First-principles data

formula & space group & system & functional & remark & result & measured \\
\hline
LiB (lithium monoboride) & P6₃/mmc & - & r2SCAN+rVV10 & - & theoretical density 1.37 g/cm^3; E_hull (compound itself excluded from the hull) 24 meV per atom; atomization energy per atom 4.17 eV/atom; N(E_F) 0.17 per eV per atom & - \\
LuAuTe2 & P-3m1 & - & r2SCAN+rVV10 & - & formation energy per atom -0.83 eV/atom & - \\
AuCu3-type PrSn₃ & - & - & GGA-PBE & - & theoretical density 7.45 g/cm^3; E_hull (compound itself excluded from the hull) 0 meV per atom; N(E_F) 0.66 per eV per atom & - \\
Li₃Ru₂F₁₂ & Cmm2 & - & r2SCAN+rVV10 & - & net magnetization 0.29 μ_B/atom & - \\
KO3 & I4/mcm & - & r²SCAN & - & cell volume per atom 16.4 A^3/atom & volume 16.64 Å³/atom (253 K, diffraction) \\
Tb₃ScS₆ & R3 & compare: structure & GGA-PBEsol & 4f levels left out & V_PBEsol 23.75 A^3/atom; PBEsol formation energy -2.037 eV/atom & - \\
Sr2CaMgSn2 & Pmc21 & - & HSE & - & net magnetization 0.00 μ_B/atom & - \\
Co₄Fe₅Ge₃O₁₆ & Cm & - & r2SCAN+U & - & formation energy per atom -1.62 eV/atom & - \\